MgCa5TeS5 (space group Cm) by SevenNet-l3i5 (machine-learned potential) -> transverse speed of sound in a polycrystal 2.957 km/s, elastic Debye temperature 338.7 K
NiIr2Ru3 (space group P3m1), (11-20) surface plane, thickness t = 4.0 Å by HSE06 -> work function 4.4 eV
Co3Pd2Ni3 (space group R3m) by r2SCAN -> density of states within about 0.2 eV of the Fermi level 0.948 states/eV per atom, spin polarisation near the Fermi level -68.46 %, largest spin moment on one atom 2.023 μB
Zn2ScGe (space group P4/mmm), neutral zinc-on-scandium antisite defect, 32-atom simulation cell, with respect to the elemental phases by PBEsol -> defect formation energy 3.1 eV
Ta2Sr2O7 (space group Cmcm) by PBEsol -> energy of formation -3.2 eV/atom
Ir3La7 (space group P6_3mc) by HSE06 -> density of states within about 0.4 eV of the Fermi level 0.875 states/eV per atom
CuNiRu2 (space group P4/mmm), (110) surface plane, thickness t = 3.6 Å by vdW-DF3-opt2 (remark: doubtful: it includes the strain energy of another functional's geometry) -> surface energy 2.6 J/m2
GaFeMnCr (space group F-43m), neutral hydrogen interstitial defect, supercell of 32 atoms by HSE06 -> density of states within about 0.4 eV of the Fermi level 0.350 states/eV per atom
ordered In0.5Al0.5P0.5Sb0.5 (space group P1), neutral aluminum monovacancy (site 4 of 4), supercell of 32 atoms by r2SCAN -> mean outward shift of the defect site's first shell of neighbours -0.274 Å, largest shift of a host atom 1.286 Å
AlCu4 (space group P-3m1), (0001) surface plane, thickness t = 20.3 Å by PBEsol -> density of states within about 0.2 eV of the Fermi level 0.374 states/eV per atom
B2 PdCu (space group Pm-3m), Lu substituting for Pd, 1 in 16 by r²SCAN+SOC -> density of states within about 0.4 eV of the Fermi level 0.414 states/eV per atom
AlB2-type YB2 by r2SCAN -> reflectance at 589 nm 33.45 %, refractive index at 589 nm 2.682, extinction coefficient at 589 nm 1.601, refractive index at 193 nm 2.402, extinction coefficient at 193 nm 1.599
Mg7In (space group C2/m), neutral In-on-Mg antisite (next to 2 In and 10 Mg), 32-atom cell by HSE06 -> density of states within about 0.4 eV of the Fermi level 0.358 states/eV per atom
W4VTa3 (space group P4/mmm), (110) surface plane, thickness t = 11.2 Å by PBEsol (remark: doubtful) -> density of states within about 0.2 eV of the Fermi level 0.862 states/eV per atom
CuO (space group P4_2/mmc) by SG4 -> density of states within about 0.4 eV of the Fermi level 0.574 states/eV per atom
NiLiK2F6 (space group Fm-3m), potassium-site cesium, site fraction 1/6 by HSE06 (remark: doubtful: the cells may differ in a second way, such as a distortion that only some of them made, so their differences needn't come from the stated change) -> substitution energy 0.7 eV
Al11RhLa (space group P-1), neutral aluminum monovacancy (next to 10 Al), 26-atom simulation cell, with respect to the elemental phases by LAK (remark: doubtful: it includes the strain energy of another functional's geometry) -> defect formation energy 0.2 eV
BiGa3Pt4Sr2 (space group C222), neutral gallium monovacancy (4-fold site), supercell of 30 atoms by r2SCAN -> mean outward shift of the defect site's first shell of neighbours 0.269 Å, largest shift of a host atom 0.281 Å
MgSrGe (space group Pnma) by HSE06 -> lattice constant a 7.847 Å, lattice constant b 4.617 Å, lattice constant c 8.562 Å, density 3.952 g/cm³, mean distance to the nearest neighbour 2.960 Å, shortest distance between two atoms 2.809 Å; vs measured: a = 7.8, b = 4.56, c = 8.55 Å (on the paper's own axes)
CuTiHf (space group P4/nmm), (110) surface plane, thickness t = 4.3 Å by HISS (remark: doubtful: it includes the strain energy of another functional's geometry) -> surface energy 2.1 J/m2
Sr3V2O8 (space group R-3m) by PBEsol -> lattice constant a 5.582 Å, lattice constant c 20.05 Å; vs measured: a = 5.621, c = 20.1 Å (diffraction)
BiSc3Te2 (space group I4/mmm) by PBEsol -> elastic constant C33 166.8 GPa, elastic constant C44 19.79 GPa, Poisson's ratio (Hill average) 0.286, longitudinal speed of sound in a polycrystal 4.142 km/s, transverse speed of sound in a polycrystal 2.267 km/s, elastic Debye temperature 257.3 K
Ni2MoTi3 (space group P4/mmm) by PBEsol -> density of states within about 0.2 eV of the Fermi level 1.147 states/eV per atom, shear modulus (Hill average) 49.34 GPa, Young's modulus (Hill average) 135.1 GPa, elastic constant C11 244.2 GPa, elastic constant C12 163.6 GPa, elastic constant C13 119.3 GPa
ordered VSnS1.5Se2.5, neutral sulfur monovacancy (site 2 of 3) in a sheet, supercell of 36 atoms by PBEsol -> work function 5.2 eV